Simulation summary

Within DFT (PBEsol), Ge₂V (I4/mmm) is found to have an E_form of -0.2 eV/atom.

Within rev-vdW-DF2, SnS2O8 (C2/m) (at 1 GPa) is found to have an electron band mass of 0.75 mₑ.

Cl₂I₂K₂Mg (I4/mmm) (2 GPa) was studied in MACE-MPA-0 (machine-learned potential), where its atomic volume equals 30 Å³ per atom.

Within rMS-RPBEl, rhombohedral N₃Na is found to have an electron band mass of 1.56 mₑ.

Within rVV10, MgSn2Cl6 (C2/m) is found to have a lowest zone-center optical phonon frequency (negative if imaginary) of 42.52 1/cm.

Within r2SCAN meta-GGA, IrSiZr (P-62m) is found to have a DOS within ~0.2 eV of E_F of 0.431 states/eV per atom.

Ga₂In₂STe₅ (Cm) was studied in r2SCAN meta-GGA, where its unit-cell edge length a equals 14.12 angstrom, its unit-cell parameter b equals 4.204 angstrom, its c-axis lattice parameter equals 12.25 angstrom, its density equals 5.233 g/cc, its nearest-neighbor distance averaged over all atoms equals 2.603 angstrom and its conventional-cell β equals 114.9 °.

Within HSE06 hybrid DFT, F₆InSb (C2/m) (uniaxial strain ∥ [100]: +3%) is found to have a unit-cell edge length a of 10.62 angstrom, a unit-cell parameter b of 6.011 angstrom, a c-axis lattice parameter of 6.051 angstrom, a density of 3.751 g/cc, a nearest-neighbor distance averaged over all atoms of 2.101 angstrom and a minimum distance from In to its nearest neighbors of 2.088 angstrom.

Within r2SCAN meta-GGA, CGe₃Si (Ima2) is found to have a DOS within ~0.2 eV of E_F of 0.083 states/eV per atom.

La4Ge2SSe (Imma) (Imma order with 62% unlike pairs) was studied in r2SCAN+SOC (remark: doubtful: it includes the strain energy of another functional's geometry), where its energy relative to the P2/m ordering equals -7.301 meV/atom.

Within DFT (PBEsol), AlO₆Sn₂Ta (Fm-3m) (remark: doubtful) is found to have a k at 589 nm of 0.280.

Within MGGAC, Ag₂PbS₄Sn (I222) is found to have a hole effective mass m_h* harmonically averaged over directions of 0.488 mₑ.

SbS (P-3m1) (-0.5% biaxial strain in the (0001) plane) was studied in PBEsol+D3 (remark: doubtful: it relaxed to a cell whose proportions differ from the given one's by over 8%), where its ΔE vs. the undeformed cell equals 0.374 meV/atom and its average in-plane stress (σ_xx + σ_yy)/2 (tensile > 0) equals -0.502 GPa.

C₁₃H₁₀N₄Te₅ (C2) was studied in rVV10 (remark: doubtful), where its electron band mass equals 3.43 mₑ.

Au₃CuRe (C2/c) (-3% (100) biaxial strain, out-of-plane dimension fixed) was studied in r2SCAN meta-GGA, where its DOS within ~0.2 eV of E_F equals 0.492 states/eV per atom, its spin polarization around the Fermi energy equals 18.00 % and its largest local spin magnetic moment μ_spin equals 1.651 μB.

FeNi₃ (I4/mmm) was studied in EAM (force field), where its atomic volume equals 11 Å³ per atom. Experiment gives FeNi3 (Pm-3m) a volume of 11.14 Å³/atom (diffraction).

Within r2SCAN meta-GGA, Al₆CuNi₂ (Immm) is found to have a density of 4.159 g/cc, a nearest-neighbor distance averaged over all atoms of 2.440 angstrom, a unit-cell edge length a of 4.003 angstrom, a unit-cell parameter b of 5.680 angstrom, a c-axis lattice parameter of 12.04 angstrom and a mean distance between the nickel site and the 8 closest atoms of 2.438 angstrom.

scheelite-type MoO₄Sr (I4₁/a) (12 GPa) was studied in HSE06+BSE, where its binding energy of the first direct exciton equals 1.455 eV, its excitation energy of the lowest-lying bright excitonic state equals 4.108 eV and its refractive index n at 589 nm with electron-hole interaction equals 2.045. As measured, MoO4Sr (I41/a) at ambient pressure has a refractive index of 1.91 (at 589 nm).

Within vdW-DF-cx, GaO₄Os (P2₁/c) (+1% (100) biaxial strain, out-of-plane dimension fixed) is found to have a DOS within ~0.4 eV of E_F of 0.559 states/eV per atom.

Within DFT (PBEsol), InN₈ScY₆ (P2/m) is found to have an E_onset (α = 10 μm⁻¹) of 1.331 eV, a reflectance R at λ = 589 nm of 28.76 %, a real part of the complex refractive index at 589 nm of 3.054, a k at 589 nm of 0.845, a real part of the complex refractive index at 193 nm of 2.440 and a k at 193 nm of 1.541.

Fe4SnC2Se (P-6m2) was studied in SevenNet-0 (machine-learned potential), where its E_form equals 0.1 eV/atom.

Within r2SCAN meta-GGA, AuPd₃Ta₄ (Pm) ((100) in-plane biaxial strain of -0.5%) is found to have a DOS within ~0.2 eV of E_F of 0.662 states/eV per atom.

Within r2SCAN+SOC, CsHoSe₂ (R-3m) is found to have a magnetic moment per atom of 1.0 μ_B/atom.

Within HSE06 hybrid DFT, Cs2PdHg2Cl8 (C2/m) is found to have an E_form of -1.2 eV/atom.